barium tin sulfide Ba2SnS3 in P-3m1
functional: PET-OMAD-S (machine-learned potential)
elastic constant C44: 37.65 GPa
Poisson's ratio (Hill average): 0.292
longitudinal speed of sound in a polycrystal: 4.196 km/s
transverse speed of sound in a polycrystal: 2.276 km/s
elastic Debye temperature: 245.2 K

Cu2CdGeTe4 in I-42m
functional: r2SCAN+D3(BJ)
remark: doubtful: it includes the strain energy of another functional's geometry
formation energy: -0.20 eV/atom

cadmium mercury telluride CdHg4Te5 in I-4
functional: HSE
calculated band gap: 0.22 eV
experiment: Hg0.8Cd0.2Te (alloy, F-43m): band gap = 0.16 eV (298 K, optical absorption)

iron nickel germanide Fe3Ni4Ge in P4/mmm, external pressure of 8 GPa
functional: SevenNet-l3i5 (machine-learned potential)
lowest optical phonon at the zone centre (negative if imaginary): 103.3 cm⁻¹

W-Nb compound WNb in Fd-3m
functional: HSE12s
volume: 16.5 Å³/atom

Ge2 S1 Se3 in P-1
functional: TM
density of states within about 0.4 eV of the Fermi level: 0.333 states/eV per atom

S6 Sn3 Te2 W1 in P3m1
functional: MS0
remark: doubtful: it includes the strain energy of another functional's geometry
formation energy: -0.11 eV/atom

Hg2Zn3Se5 in R3m
functional: PET-MAD-S 1.6 (machine-learned potential)
lowest optical phonon at the zone centre (negative if imaginary): 18.37 cm⁻¹

Be-Zr-Ti compound Be4ZrTi in Immm, biaxial ε∥ = +1%, (001) plane
functional: HISS
volume: 12.5 Å³/atom

AgMgBi in F-43m, at 3 GPa
functional: HSE
density of states within about 0.2 eV of the Fermi level: 0.158 states/eV per atom
mean Fermi velocity: 8.767 10⁵ m/s

TiAl2 in P63/mmc
functional: GGA-PBEsol
volume: 15.7 Å³/atom
experiment: TiAl2 (Cmmm): volume = 16.09 Å³/atom (diffraction)

monoclinic Y2O3, sheared by +2.25% between the [100] and [010] axes
functional: SOGGA
calculated band gap: 3.95 eV
experiment: unstrained Y2O3 (cubic, Ia-3): band gap = 5.6 eV

yttrium gold phosphide YAuP2 in I-4m2, fixed YNiP2 cell
functional: GGA-PBEsol
resistivity times mean free path, ρλ (in the basal plane): 20.79 10⁻¹⁶ Ω m²
resistivity times mean free path, ρλ (along c): 28.86 10⁻¹⁶ Ω m²

Sr-Mg-Ag-Zn compound SrMgAg2Zn2 in P-3m1
functional: HSE
remark: without LO-TO splitting
highest zone-center phonon frequency: 201 cm-1

calcium rhodium lithium nitride Ca2RhLiN in P4/mmm
functional: PBEsol+DMFT
calculated band gap: 0.00 eV

strontium titanium nitride SrTiN2 in R-3m, fixed SrHfN2 cell
functional: r²SCAN
calculated band gap: 0.29 eV
experiment: unstrained SrTiN2 (P4/nmm): band gap = 1.63 eV (polycrystal, optical absorption edge)